DFT-PBE gives antifluorite K2Se (space group Fm-3m) a theoretical minimum direct energy gap of 2.212 eV.
DFT-PBEsol gives cubic AlRu₂W (space group No. 225) a bulk modulus B_0 of 278 GPa.
DFT-r2SCAN gives trigonal GeMoW (space group No. 156) an average volume per atom of 16 Å^3/atom.
DFT-PBEsol predicts that hexagonal Al₅Ta (space group No. 182) (remark: without LO-TO splitting) has a top zone-centre optical mode of 378 cm-1.
DFT (LDA) gives cubic AgMg₂Rh (space group No. 225) a bulk modulus B_0 of 110 GPa.
DFT-r2SCAN predicts that hexagonal AuLaSn (space group No. 186) has a formation enthalpy of -1.0 eV per atom.
DFT-PBEsol gives tetragonal Sb₂V (space group No. 140) a room-temperature resistivity of 61 μΩ-cm.
DFT-PBEsol gives cubic antiperovskite BiCa₃N an average volume per atom of 23 Å^3/atom. In experiments on BiCa3N (Pm-3m), the volume is 23.36 Å³/atom (diffraction).
HSE06@PBE predicts that MgO (+4.5% [001]/[110] shear strain) has a theoretical VBM–CBM gap of 6.3 eV. Measurements on unstrained MgO (Fm-3m) find a band gap of 7.8 eV.
DFT-PBEsol gives Pd (+2.25% equibiaxial strain in (001)) a room-temperature resistivity of 9 μΩ-cm. Experimentally, unstrained Pd (Fm-3m) has a resistivity of 10.8 μΩ cm (bulk value).
PET-OMat-S (machine-learned potential) predicts that rock-salt PbTe (+1% equibiaxial strain in (001)) has an average volume per atom of 36 Å^3/atom. As measured, unstrained PbTe (Fm-3m) has a volume of 29.18 Å³/atom (diffraction).
GW (G₀W₀@PBE) predicts that rock-salt FNa (space group No. 225) has a theoretical VBM–CBM gap of 10.6 eV. In the lab, it shows a band gap of 11.6 eV (NaCl structure).
r²SCAN+rVV10 predicts that cubic OZn (space group No. 216) (+0.75% equibiaxial strain in (001)) has an average volume per atom of 12 Å^3/atom. When unstrained OZn (P63mc) is measured, the volume is 11.90 Å³/atom (293 K, diffraction).
MACE-MPA-0+D3(BJ) (machine-learned potential) gives 2H-S₂Sn (space group No. 164) (+0.75% equibiaxial strain in (0001)) an average volume per atom of 22 Å^3/atom.
DFT-PBE predicts that Mo2TaC2N (space group P-3m1) (remark: doubtful: it includes the strain energy of another functional's geometry) has a formation enthalpy of -0.2 eV per atom.
DFT-PBE gives rock-salt SSr (+2.4% equibiaxial strain in (001)) (remark: doubtful) a m_e* of 0.43 m_e.